GGA-PBEsol run on Ga1 Zn5 in P-3m1 finished: average volume per atom = 15 Å^3/atom
r²SCAN run on Al3 Fe5 in Im-3m finished: min. optical phonon freq. at Γ (imag. as negative) = -57.94 cm⁻¹
HSE run on Hg1 I3 Sb1 Zn2 in Pm finished: electron effective mass = 0.15 mₑ
GGA-PBEsol run on Ba1 Mg1 Te2 in R3m finished: elastic tensor component C13 = 23.48 GPa, elastic tensor component C33 = 84.45 GPa, elastic tensor component C44 = 22.84 GPa, Voigt-Reuss-Hill Poisson ratio ν_VRH = 0.285, longitudinal acoustic velocity (polycrystalline average) = 3.505 km s⁻¹, polycrystalline transverse sound velocity = 1.923 km s⁻¹
HISS run on Mn2 Se4 Sn1 in Cmmm finished: average volume per atom = 24 Å^3/atom
r²SCAN run on In2 La1 in Fd-3m finished: resistivity ρ at 300 K = 68 μΩ cm
r²SCAN+D3(BJ) run on Ta2Sn2S7Se in P3m1, +1.5% uniaxial strain along [11-20] finished: min. optical phonon freq. at Γ (imag. as negative) = 17.33 cm⁻¹
HSE12+SOC run on Hg2 S2 Te3 Zn3 in Imm2, +1% [100] uniaxial strain finished: average volume per atom = 27 Å^3/atom
HSE run on Ag1 Cu1 Hg1 Pb1 Te4 in I-4 finished: DOS near EF (about ±0.2 eV) = 0.079 states/eV per atom
PET-OMat-S (machine-learned potential) run on Nb4Rh4Sn3Sb in P-43m, +1% biaxial strain in the (111) plane finished: energy relative to the unstrained structure = 3.245 meV atom⁻¹, avg. in-plane stress (+ = tension) = 2.517 GPa
HISS+SOC run on Ba5 Bi2 O2 in P4/mmm finished: elastic tensor component C44 = 18.09 GPa, Voigt-Reuss-Hill Poisson ratio ν_VRH = 0.314
r²SCAN+SOC run on Ca1 La1 P4 Ru4 in Cmmm finished: heat of formation = -1.1 eV atom⁻¹
AM05 run on Co2 V1 in Immm finished: calculated E_gap = 0.0 eV
optB86b-vdW run on ordered Pd4Sn0.5Ge0.5 in C2/m finished: DOS near EF (about ±0.4 eV) = 0.503 states/eV per atom
DFT-LDA run on Al1 O4 P1 in Cmmm, in the unit cell of AlAsO4 finished: calculated E_gap = 1.5 eV; vs measured: unstrained Al1 O4 P1 (phase not stated): optical gap 8.1 eV
r²SCAN run on Sc2InN3 in P-3m1, +1% uniaxial strain along [0001] (remark: without LO-TO splitting) finished: highest phonon wavenumber at q = 0 (without LO–TO splitting) = 628 cm⁻¹
GGA-PBEsol run on Ac1 Hg1 I1 O6 in P312, +3% biaxial (10-10) strain at constant perpendicular cell length (remark: without LO-TO splitting) finished: highest phonon wavenumber at q = 0 (without LO–TO splitting) = 651 cm⁻¹
DFT-LDA run on Hg1 Pb3 Se2 Te2 in R3m finished: heat of formation = -0.3 eV atom⁻¹
r²SCAN run on In1 Pd7 in I4/mmm, under uniaxial strain of +3% in the [100] direction, other dimensions fixed (remark: without LO-TO splitting) finished: highest phonon wavenumber at q = 0 (without LO–TO splitting) = 194 cm⁻¹
GGA-PBEsol run on Ca1 Zn4 in I4/mmm, in the unit cell of CaAl4 finished: ρ × λ parallel to the c axis = 11.43 10⁻¹⁶ Ω m²
HSE run on Cd5 Pt1 in P-6m2 finished: DOS near EF (about ±0.2 eV) = 0.266 states/eV per atom
DFT-LDA run on Mn1 S2 in R-3m finished: net spin moment = 0.9 μ_B/atom
r²SCAN run on F6 Sn1 Zn1 in Fm-3m finished: heat of formation = -2.7 eV atom⁻¹
WC run on Cu2 Nb1 in P6/mmm finished: DOS near EF (about ±0.4 eV) = 0.382 states/eV per atom
GGA-PBEsol run on Hf3 N4 in R-3m finished: average volume per atom = 12 Å^3/atom; vs measured: Hf3 N4 (I-43d): volume 10.75 Å³/atom (diffraction)
vdW-DF-C09 run on Bi1 K3 Te4 in I-43m finished: average volume per atom = 36 Å^3/atom
PBE0 run on chalcopyrite ZnGeN2, ε_biax = -0.5% in the (001) plane finished: calculated E_gap = 3.7 eV; vs measured: unstrained ZnGeN2 (orthorhombic, Pna21): band gap 3.3 eV (direct)
r²SCAN0 run on Ga4 Sb2 Sn1 Te1 in I-42m finished: calculated lowest direct band-gap energy E_dir = 1.439 eV
r²SCAN run on Al5 As2 N1 P2 in R3m finished: average volume per atom = 19 Å^3/atom
rSCAN run on B1 ZrC finished: calculated E_gap = 0.0 eV
r²SCAN+D3(BJ)-ATM run on Al1 W1 in Fd-3m finished: DOS near EF (about ±0.2 eV) = 0.190 states/eV per atom, Fermi-surface average of vF = 4.518 10⁵ m/s
GGA-PBEsol run on Ba3 Ge2 O14 Sb1 Sc3 in P321 finished: average volume per atom = 15 Å^3/atom